Calculated properties

[DFT-PBEsol] GeSi2O6 (C222), [001] axis strained uniaxially by +1.6%: lattice constant a = 5.142 Å, lattice constant b = 9.009 Å, lattice constant c = 5.786 Å, density = 2.785 g/cm³, mean distance to the nearest neighbour = 1.641 Å, mean transverse strain = -0.704 %
[DFT-PBEsol] VTa2C3 (P-3m1): lattice constant a = 3.088 Å, lattice constant c = 7.464 Å, density = 12.09 g/cm³, mean distance to the nearest neighbour = 2.159 Å
[DFT-PBE] Zn6B2C3O3 (Pmm2), pressurized to 6 GPa: lattice constant a = 3.000 Å, lattice constant b = 6.388 Å, lattice constant c = 8.147 Å, density = 5.296 g/cm³, mean distance to the nearest neighbour = 1.749 Å, shortest distance from C to its first shell of neighbours = 1.409 Å
[DFT-PBE] ordered Mg0.5Cd0.5S0.5Te0.5 (R3m): lattice constant a = 4.349 Å, lattice constant c = 21.57 Å, density = 4.180 g/cm³, mean distance to the nearest neighbour = 2.627 Å, shortest distance from Te to its first shell of neighbours = 2.786 Å, longest distance from Te to its first shell of neighbours = 2.824 Å
[DFT-PBE] Co9NdGe2 (I41/amd): lattice constant a = 9.835 Å, lattice constant c = 6.411 Å
[DFT-PBE] ordered Sn0.5Ge0.25Si0.25O2 (Cmm2), +3% (010) biaxial strain: lattice constant a = 6.680 Å, lattice constant b = 6.435 Å, lattice constant c = 6.241 Å, density = 5.770 g/cm³, mean distance to the nearest neighbour = 1.914 Å, shortest distance from Ge to its first shell of neighbours = 1.929 Å
[DFT-PBEsol] ordered InP0.5As0.5 (P3m1): lattice constant a = 4.221 Å, lattice constant c = 6.938 Å, density = 5.204 g/cm³, mean distance to the nearest neighbour = 2.572 Å
[DFT-PBE] SnSi5Ge6 (Cm): lattice constant a = 13.35 Å, lattice constant b = 4.022 Å, lattice constant c = 11.41 Å, density = 4.167 g/cm³, mean distance to the nearest neighbour = 2.434 Å, β of the conventional cell = 115.3 °
[DFT-PBEsol] thortveitite (Sc2Si2O7) (C2/m), -1% biaxial strain in the (001) plane: lattice constant a = 6.421 Å, lattice constant b = 8.417 Å, lattice constant c = 4.744 Å, density = 3.421 g/cm³, mean distance to the nearest neighbour = 1.712 Å, shortest distance from Sc to its first shell of neighbours = 2.066 Å [lab value: Sc2Si2O7 (C2/m): a = 6.503, b = 8.498, c = 4.682 Å (structure refinement, on the paper's own axes); unstrained Sc2Si2O7 (thortveitite, C2/m): density = 3.3 g/cm³]
[DFT-PBE] Mo4Ti4C5 (Cm), +1% (010) biaxial strain: lattice constant a = 10.51 Å, lattice constant b = 6.054 Å, lattice constant c = 6.111 Å, density = 6.614 g/cm³, mean distance to the nearest neighbour = 2.099 Å, shortest distance from C to its first shell of neighbours = 2.077 Å
[DFT-r2SCAN] ordered In0.5Ga0.5AlSe3 (Cm), +2.4% (001) biaxial strain: lattice constant a = 17.23 Å, lattice constant b = 3.895 Å, lattice constant c = 10.86 Å, density = 4.008 g/cm³, mean distance to the nearest neighbour = 2.438 Å, shortest distance from Se to its first shell of neighbours = 2.342 Å
[DFT-PBEsol] ZrO2 (Pca21), -1% (001) biaxial strain: lattice constant a = 5.204 Å, lattice constant b = 5.000 Å, lattice constant c = 5.105 Å, density = 6.162 g/cm³, mean distance to the nearest neighbour = 2.058 Å, shortest distance from O to its first shell of neighbours = 2.026 Å [lab value: ZrO2 (Pca21): a = 5.26, b = 5.068, c = 5.077 Å (diffraction, on the paper's own axes); unstrained ZrO2 (monoclinic, P21/c): density = 5.65 g/cm³]
[DFT-r2SCAN] 4H-SiC: lattice constant a = 3.077 Å, lattice constant c = 10.07 Å, density = 3.225 g/cm³, mean distance to the nearest neighbour = 1.884 Å, shortest distance from Si to another atom = 1.883 Å [lab value: a = 3.08 Å (4H, may contain about 1 at% Al, X-ray diffraction), density = 3.21 g/cm³ (4-layer polytype, ceramic, sintered, mixed 4H/6H, powder with 0.6 wt% O)]
[DFT-PBEsol] Cu2YLaSb4 (P4mm), -2.4% (110) biaxial strain: lattice constant a = 4.278 Å, lattice constant c = 9.735 Å, density = 7.854 g/cm³, mean distance to the nearest neighbour = 2.824 Å, shortest distance from Cu to its first shell of neighbours = 2.617 Å, longest distance from Cu to its first shell of neighbours = 2.620 Å
[DFT-PBEsol] FeSe, free-standing 2D crystal (remark: doubtful): lattice constant a = 3.624 Å, mean distance to the nearest neighbour = 2.285 Å, height between the outermost atoms = 2.785 Å
[PBE+D3(BJ)] Sb2Se3 (Pnma), +1% (100) biaxial strain: lattice constant a = 11.57 Å, lattice constant b = 4.027 Å, lattice constant c = 11.44 Å, density = 5.987 g/cm³, mean distance to the nearest neighbour = 2.688 Å, shortest distance from Sb to its first shell of neighbours = 2.635 Å [lab value: Sb2Se3 (Pnma): a = 11.68, b = 3.98, c = 11.58 Å (diffraction, on the paper's own axes); unstrained Sb2Se3 (orthorhombic, Pnma): density = 5.81 g/cm³ (298 K)]
[DFT-PBE] Mg6Ni16Si7 (Fm-3m): lattice constant a = 11.29 Å [lab value: a = 11.316 Å (powder X-ray diffraction)]
[DFT-PBE] Pt2Si (P63/mmc), at 3 GPa: lattice constant a = 4.078 Å, density = 15.51 g/cm³, mean distance to the nearest neighbour = 2.510 Å, mean distance from the Pt site to its first shell of neighbours = 2.812 Å [lab value: Pt2Si (I4/mmm) at ambient pressure: density = 16.268 g/cm³ (X-ray)]
[DFT-PBEsol] ordered In0.5Ga0.25Al0.25N (Cm): lattice constant a = 11.14 Å, lattice constant b = 3.326 Å, lattice constant c = 5.759 Å, density = 6.041 g/cm³, mean distance to the nearest neighbour = 1.963 Å
[DFT-r2SCAN] NbScBa2O6 (P4/mmm), [110] axis strained uniaxially by +1%: lattice constant a = 4.131 Å, lattice constant c = 8.286 Å, density = 5.971 g/cm³, mean distance to the nearest neighbour = 2.177 Å, shortest distance from Sc to its first shell of neighbours = 2.066 Å, longest distance from Sc to its first shell of neighbours = 2.207 Å
[DFT-PBE] B20 NiSi (P213): lattice constant a = 4.518 Å, density = 6.248 g/cm³, mean distance to the nearest neighbour = 2.366 Å, shortest distance from Ni to another atom = 2.366 Å [lab value: NiSi (Pnma): density = 5.99 g/cm³]
[PBE+U] Co3Mg3B4O12 (R3): lattice constant a = 8.231 Å, lattice constant c = 12.37 Å
[DFT-PBEsol] Co6MgGe6 (P6/mmm): lattice constant a = 4.993 Å, lattice constant c = 7.624 Å, density = 8.208 g/cm³, mean distance to the nearest neighbour = 2.417 Å [lab value: a = 5.071, c = 7.745 Å (diffraction)]
[DFT-PBE] Al2NiRu (P4mm), [001] axis strained uniaxially by +0.5%: lattice constant a = 2.995 Å, lattice constant c = 17.29 Å, density = 6.865 g/cm³, mean distance to the nearest neighbour = 2.544 Å, shortest distance from Ru to its first shell of neighbours = 2.540 Å, longest distance from Ru to its first shell of neighbours = 3.066 Å
[rev-vdW-DF2] orthorhombic SnSe (Pnma), -2.4% (100) biaxial strain: lattice constant a = 11.82 Å, lattice constant b = 4.097 Å, lattice constant c = 4.355 Å, density = 6.227 g/cm³, mean distance to the nearest neighbour = 2.788 Å, shortest distance from Sn to its first shell of neighbours = 2.788 Å [lab value: SnSe (orthorhombic GeS-type layered (gamma phase), Pnma): a = 11.5, b = 4.15, c = 4.44 Å (ceramic, 300 K, Pnma setting, powder XRD, on the paper's own axes); unstrained SnSe (orthorhombic, Pnma): density = 6.18 g/cm³]
[DFT-PBEsol] MoTi4N5 (R-3m): lattice constant a = 2.969 Å, lattice constant c = 36.95 Å, density = 6.313 g/cm³, mean distance to the nearest neighbour = 2.102 Å, shortest distance from N to its first shell of neighbours = 2.087 Å, longest distance from N to its first shell of neighbours = 2.163 Å
[DFT-r2SCAN] ordered Zr0.25Ti0.75Si0.5Ge0.5 (Pm), -0.8% (010) biaxial strain: lattice constant a = 5.103 Å, lattice constant b = 3.700 Å, lattice constant c = 7.218 Å, density = 5.675 g/cm³, mean distance to the nearest neighbour = 2.538 Å, shortest distance from Zr to its first shell of neighbours = 2.634 Å
[DFT-PBE] AlScSi2O7 (C2), -1.5% (100) biaxial strain: lattice constant a = 6.415 Å, lattice constant b = 8.103 Å, lattice constant c = 4.565 Å, density = 3.433 g/cm³, mean distance to the nearest neighbour = 1.698 Å, shortest distance from Al to its first shell of neighbours = 1.903 Å
[DFT-PBE] TaCo3 (R-3m): lattice constant a = 5.154 Å, lattice constant c = 18.74 Å, density = 12.40 g/cm³, mean distance to the nearest neighbour = 2.490 Å, shortest distance from Co to its first shell of neighbours = 2.433 Å, longest distance from Co to its first shell of neighbours = 2.721 Å [lab value: a = 5.186, c = 18.87 Å (diffraction); TaCo3 (α, Cu3Au type, Pm-3m): density = 12.25 g/cm³ (X-ray density, metastable phase, X-ray diffraction)]
[DFT-PBEsol] layered perovskite NiK2F4: lattice constant a = 4.005 Å, lattice constant c = 12.94 Å, density = 3.405 g/cm³, mean distance to the nearest neighbour = 2.172 Å, shortest distance from F to its first shell of neighbours = 1.996 Å, longest distance from F to its first shell of neighbours = 2.003 Å [lab value: a = 4.008, c = 13.064 Å (powder, 298 K, X-ray diffraction)]
[DFT-r2SCAN] NbPb2ScO6 (Amm2), -1.5% (001) biaxial strain: lattice constant a = 7.942 Å, lattice constant b = 5.754 Å, lattice constant c = 6.018 Å, density = 7.829 g/cm³, mean distance to the nearest neighbour = 2.030 Å, shortest distance from O to its first shell of neighbours = 1.856 Å
[PBE+D3(BJ)] BiSbTe3 (R3m): lattice constant a = 4.329 Å, lattice constant c = 30.10 Å, density = 7.278 g/cm³, mean distance to the nearest neighbour = 3.062 Å